Computed values

Calculations on sidorenkite (Na3MnCPO7) (+0.8% [010] uniaxial strain) with GGA-PBEsol yield a net magnetization of 0.38 Bohr magnetons per atom.

With GGA-PBEsol, we obtain for CrNiSe2 (P-3m1) (+1.6% [1-100] uniaxial strain) a net magnetization of 0.57 Bohr magnetons per atom.

Calculations on SrBaRu2O6 (Fm-3m) with GGA-PBEsol (remark: doubtful) yield a net magnetization of 0.34 Bohr magnetons per atom.

Calculations on La2MnSnO6 (C2/m) with vdW-DF-cx+U yield a net magnetization of 0.50 Bohr magnetons per atom.

Calculations on Fe2PO5 (Imma) with PBEsol+U yield a net magnetization of 0.00 Bohr magnetons per atom.

With PBEsol+U, we obtain for GdO2 (Fm-3m) (at 4 GPa) a net magnetization of 2.00 Bohr magnetons per atom.

Calculations on Mn3GeC (Pm-3m) with GGA-PBE yield a net magnetization of 0.58 Bohr magnetons per atom.

With DFT-LDA, we obtain for MnCoPtNi (Pmm2) a net magnetization of 1.41 Bohr magnetons per atom.

With rVV10, we obtain for MnNBr (P-6m2) (remark: not the ground state) a net magnetization of 1.33 Bohr magnetons per atom.

Calculations on EuAlO2Br (C2/m) with PBE+U yield a net magnetization of 1.40 Bohr magnetons per atom.

Calculations on NiPt (P-3m1) with LAK yield a net magnetization of 0.73 Bohr magnetons per atom. In experiments on Ni0.5Pt0.5 (alloy, Fm-3m), the saturation moment per atom is 0.22 μB (average moment per atom).

With GGA-PBE, we obtain for AgMnAs (P4/nmm) a net magnetization of 0.00 Bohr magnetons per atom.

Calculations on Ni (Fm-3m) with r²SCAN yield a net magnetization of 0.75 Bohr magnetons per atom. In the lab, it shows a saturation moment per atom of 0.61 μB (fcc, 0 K).

Calculations on SrFe9Si5 (P6_3/mmc) with GGA-PBE yield a net magnetization of 0.93 Bohr magnetons per atom.

With LAK, we obtain for RuCo7 (Cmm2) a net magnetization of 1.74 Bohr magnetons per atom.

With GGA-PBE, we obtain for WTi2VO8 (Pmmm) (-1.5% uniaxial strain along [100]) a net magnetization of 0.15 Bohr magnetons per atom.